crystal & symmetry & system & experiment & functional & result \\
\hline
CuGeAsSe & Pca21, no. 29 & temperature: 300 & - & r2SCAN & lattice thermal conductivity κ_L in the c direction at 300 K from the phonon BTE with the r2SCAN functional 7.79 W/mK \\
monoclinic Cu2GeS3 & - & temperature: 300 & thermal conductivity 1.2 W/(m K) (polycrystal, 298 K) & r2SCAN & lattice thermal conductivity κ_L in the c direction at 300 K from the phonon BTE with the r2SCAN functional 6.11 W/mK \\
Mg4GeN4 & P-1 & temperature: 300 & - & r2SCAN & lattice thermal conductivity κ_L in the c direction at 300 K from the phonon BTE with the r2SCAN functional 13.15 W/mK \\
Ga3SiCN3 & P3m1, no. 156 & temperature: 300 & - & r2SCAN & lattice thermal conductivity κ_L in the c direction at 300 K from the phonon BTE with the r2SCAN functional 119.77 W/mK \\
Al4SiC4 & Pnma, no. 62 & temperature: 300 & - & r2SCAN & lattice thermal conductivity κ_L in the c direction at 300 K from the phonon BTE with the r2SCAN functional 16.55 W/mK; κ_L(isotopically pure)/κ_L(natural) − 1 (r2SCAN, 300 K) 0.64 % \\
AlCdSbSe & I212121, no. 24 & temperature: 300 & - & r²SCAN+rVV10 & lattice thermal conductivity κ_L in the c direction at 300 K from the phonon BTE with the r2SCAN functional 1.71 W/mK \\
Cu2ZnGeTeS3 & P1 & temperature: 300 & - & r2SCAN & lattice thermal conductivity κ_L in the c direction at 300 K from the phonon BTE with the r2SCAN functional 6.40 W/mK \\
Al2GaN3 & Cm, no. 8 & temperature: 300, grain: 100 & - & r2SCAN & lattice thermal conductivity κ_L in the c direction at 300 K from the phonon BTE with the r2SCAN functional 116.33 W/mK \\
BaSe2S & P21, no. 4 & temperature: 300 & - & r2SCAN & lattice thermal conductivity κ_L in the c direction at 300 K from the phonon BTE with the r2SCAN functional 1.21 W/mK \\
La2GeCl2 & R-3m, no. 166 & temperature: 300 & - & r²SCAN+rVV10 & lattice thermal conductivity κ_L in the c direction at 300 K from the phonon BTE with the r2SCAN functional 0.88 W/mK \\
Al4Ga2O9 & P-3c1, no. 165 & temperature: 300, grain: 1 & - & r2SCAN & lattice thermal conductivity κ_L in the c direction at 300 K from the phonon BTE with the r2SCAN functional 17.59 W/mK \\
half-Heusler TaCoSn & F-43m & temperature: 300 & thermal conductivity 5.7 W/(m K) (300 K, less the electrons' part) & r2SCAN & lattice thermal conductivity κ_L in the c direction at 300 K from the phonon BTE with the r2SCAN functional 23.20 W/mK \\
InCdPSe & R3m, no. 160 & temperature: 300, grain: 50 & - & r2SCAN & lattice thermal conductivity κ_L in the c direction at 300 K from the phonon BTE with the r2SCAN functional 9.89 W/mK \\
SnZnNa2O4 & Pc, no. 7 & temperature: 300, grain: 20 & - & r2SCAN & lattice thermal conductivity κ_L in the c direction at 300 K from the phonon BTE with the r2SCAN functional 7.06 W/mK \\
GaCuTeS & Cc, no. 9 & temperature: 300 & - & r²SCAN+rVV10 & lattice thermal conductivity κ_L in the c direction at 300 K from the phonon BTE with the r2SCAN functional 9.47 W/mK \\
Mg2Si5N8 & Cc & temperature: 300, grain: 1 & - & r2SCAN & lattice thermal conductivity κ_L in the c direction at 300 K from the phonon BTE with the r2SCAN functional 11.50 W/mK \\